Computed values

Formula; Space group; System; Functional; Remark; Result; measured
hexagonal hafnium tantalum molybdenum arsenide (HfTa4MoAs6); P-6m2; -; r2SCAN meta-GGA; -; E_form -0.6 eV atom⁻¹; -
Ca2SiSe4; Pnma; -; HSEsol; -; "calculated direct band gap 3.41 eV; calculated electronic band gap E_g with SOC included 3.38 eV; crystal density 3.63 g/cc; decomposition energy ΔE_d (compound minus competing phases) 6 meV atom⁻¹"; -
trigonal Li1 Lu1 Mg18 S4 Se16; P3m1; -; r2SCAN meta-GGA; -; net magnetic moment μ 0.0 μ_B/atom; -
cubic Al1 C8 Si7; F-43m; (100) surface; r2SCAN meta-GGA; -; specific surface energy 2.8 J/m2; -
tetragonal As1 Hg2 I1; I-42d; -; HSE06+D3; -; calculated E_gap 0.6 eV; -
trigonal chromium beryllium silicide (Cr2BeSi3); P3112; (10-10) surface; r2SCAN meta-GGA; -; specific surface energy 2.0 J/m2; -
hexagonal tin tantalum sulfide (SnTaS2); P-6m2; gap: HSE06, wavelength: 248, period: 100, width: 30, height: 120; Meep, on r²SCAN; -; "extinction ratio of the wire grid at 248 nm 38.7 dB; WGP transmission T (λ = 248 nm) 48 %"; -
tetragonal sodium cobalt arsenide (NaCoAs); P4/nmm; -; r2SCAN meta-GGA; -; "product of bulk resistivity and electron mean free path 19.6 10⁻¹⁶ Ω m²; ρ_0λ along the optimal transport axis 14.7 10⁻¹⁶ Ω m²; ρλ along the worst axis 60.3 10⁻¹⁶ Ω m²; current spin polarization (I_maj − I_min)/(I_maj + I_min) 0.00 %"; -
orthorhombic LiScO2 (lithium scandate); Pnma; (101) surface; r²SCAN+rVV10; -; specific surface energy 1.2 J/m2; -
rhombohedral strontium yttrium telluride (SrY3Te4); R3m; -; r²SCAN, from the optical spectrum; -; ω_p,intra 2.83 eV; -
monoclinic beryllium vanadium nitride (Be2VN3); Cc; -; an optimally tuned hybrid (PBE-based); -; "excess of the minimum direct energy gap over E_g as predicted by the optimally tuned hybrid 0.29 eV; tuned short-range Hartree–Fock exchange fraction 16.8 %; quadratic spread of the Wannier function used to tune the functional 1.58 Å²"; -
trigonal sodium zinc molybdenum nitride (Na6Zn5Mo11N22); P3m1; -; r²SCAN+rVV10; the magnetic order is undecided; "maximum magnetic moment on an individual atom 0.20 μ_B; μ_0M_s 0.00 T; unsigned degree of spin polarisation at E_F 0.00 %"; -
t-lanthanum vanadate; -; temperature: 300; Boltzmann equation in r²SCAN; -; "r2SCAN BTE lattice thermal conductivity at 300 K, averaged over x, y and z 8.09 W m⁻¹ K⁻¹; smallest principal value of the lattice thermal conductivity tensor at 300 K from the Boltzmann transport equation with r²SCAN 7.10 W m⁻¹ K⁻¹; κ_L anisotropy (max/min) at 300 K from the r²SCAN phonon BTE 1.42; mean fractional phonon linewidth at T = 300 K from r²SCAN Boltzmann transport calculations 1.83 %; relative coherence contribution to the lattice thermal conductivity at 300 K (BTE, r2SCAN) 3.58 %"; -
hexagonal lithium magnesium hafnium boride (LiMgHfB6); P-6m2; -; r2SCAN meta-GGA; -; intrinsic resistivity at 300 K 16 μΩ cm; -
monoclinic titanium tantalum carbide (Ti4Ta2C5); C2/m; -; r2SCAN meta-GGA; -; E_form -1.0 eV atom⁻¹; -
cubic barium niobium oxide (BaNbO3); P23; -; r2SCAN meta-GGA; -; "intermediate principal plasma energy normalized to the largest 1; solar absorptance of a flat surface 78 %; daylight transmittance at a film thickness of 10 nm 86 %; Q_LSP (−ε′/ε″) at 633 nm 0.00; reflectance (633 nm) 12 %; reflectance difference between polarizations at 633 nm 0 points"; -
rhombohedral Al1 As2 Ga1 Si6; R3m; -; HSE06 with spin-orbit coupling where it matters, over all directions; -; effective mass of electrons 0.34 mₑ; -
tetragonal magnesium beryllium selenide (MgBeSe2); P-4m2; -; r²SCAN+rVV10; -; bulk modulus K 64 GPa; -
trigonal lanthanum aluminum iodide (La2AlI3); P-3m1; -; r2SCAN meta-GGA; -; bulk modulus K 16 GPa; -
K2SiS4; P-1; -; HSE06 hybrid DFT; -; calculated E_gap 3.6 eV; -
cubic Fe-Ni compound Fe3Ni; Fm-3m; (211) surface; r2SCAN meta-GGA; -; E_vac − E_F 4.2 eV; -
triclinic N2 O4 Ta2 Ti1; P-1; (121) surface; r2SCAN meta-GGA; -; specific surface energy 1.3 J/m2; -
tetragonal magnesium niobium nickel antimonide (MgNb2Ni3Sb4); I-42d; -; r2SCAN meta-GGA; -; net magnetic moment μ 0.0 μ_B/atom; -
monoclinic BiFeO3 (BFO); Cc; -; r²SCAN+U; -; bulk modulus K 80 GPa; BiFeO3 (R3c): bulk modulus 100 GPa (powder, synchrotron XRD in a diamond anvil cell at room temperature)